First-principles data

CsMgF3 [P63/mmc] by HSE -> cell volume per atom 18.4 Å3/atom
BaSr3Si2O8 [P-1] by r²SCAN -> cell volume per atom 14.4 Å3/atom
AgGaSn2P4 [I-4] by r²SCAN -> cell volume per atom 23.4 Å3/atom
TiNiB [Cmcm] by r²SCAN -> cell volume per atom 10.4 Å3/atom
Dy2O3 [P-3m1] by r²SCAN -> cell volume per atom 13.5 Å3/atom [observed: Dy2O3 (Ia-3): volume 15.01 Å³/atom (diffraction)]
Zr2VCo2 [Immm] by revTPSS -> cell volume per atom 15.5 Å3/atom
SnGe4Si5 [I-4] by HSE -> cell volume per atom 22.3 Å3/atom
YSbTe4 [P4/nmm] by r²SCAN+rVV10 -> cell volume per atom 29.9 Å3/atom
Ba4LaO4 [I4/m] by r²SCAN -> cell volume per atom 23.3 Å3/atom
Li2WSe4 [I-4] by r²SCAN+rVV10 -> cell volume per atom 25.6 Å3/atom
SrO2 [C2/c] by r²SCAN+rVV10 -> cell volume per atom 14.3 Å3/atom [observed: SrO2 (I4/mmm): volume 13.76 Å³/atom (diffraction)]
CaCo2Si2 [I4/mmm] by GGA-PBEsol -> cell volume per atom 14.5 Å3/atom
La3Ac4Po8 [R-3m] by r²SCAN+rVV10 -> cell volume per atom 39.9 Å3/atom
LiGaAlSnSb [R3m] by r²SCAN+rVV10 -> cell volume per atom 24.4 Å3/atom
Bi2Nb3Te5 [R3m] by r²SCAN+rVV10 -> cell volume per atom 24.7 Å3/atom
Hg2Se5 [C2] by r²SCAN+rVV10 -> cell volume per atom 26.4 Å3/atom
orthorhombic InS [Pnnm] by r²SCAN+rVV10 -> cell volume per atom 23.8 Å3/atom [observed: volume 23.29 Å³/atom (diffraction)]
Ti3Pt3GaGeSi [Cm] by r²SCAN -> cell volume per atom 17.4 Å3/atom
ThRu2B2 [Fddd] by r²SCAN -> cell volume per atom 14.9 Å3/atom
Zr2Co2SnTe [Pmc21] by r²SCAN+rVV10 -> cell volume per atom 17.8 Å3/atom
La3Al12Sb14 [P-3m1], NM calculation by r²SCAN -> cell volume per atom 30.2 Å3/atom
LiLa2VO6 [C2] by r²SCAN -> cell volume per atom 14.1 Å3/atom
CoGeO3 [C2/c] by r²SCAN+U -> cell volume per atom 11.1 Å3/atom [observed: volume 11.11 Å³/atom (diffraction)]
Ni11GaGe4Si2O24 [P-3m1] by r²SCAN -> cell volume per atom 9.8 Å3/atom
W2MnCoB2 [Pmn21] by r²SCAN -> cell volume per atom 10.4 Å3/atom
Y2Te3 [C2/m] by rev-vdW-DF2 -> cell volume per atom 34.4 Å3/atom
Nb2V5Cd7 [P4/mmm] by r²SCAN -> cell volume per atom 17.9 Å3/atom
Ga4GeAs3 [P-43m] by r²SCAN -> cell volume per atom 22.9 Å3/atom
pyrochlore Y2Hf2O7 by r²SCAN -> cell volume per atom 13.0 Å3/atom
CsW6Sb2O24(NO2) [R3] by r²SCAN+U -> cell volume per atom 15.2 Å3/atom
DyBO3 [R-3c] by r²SCAN -> cell volume per atom 11.9 Å3/atom
Li2Pd2H3 [P4/mmm] by GGA-PBEsol -> cell volume per atom 8.6 Å3/atom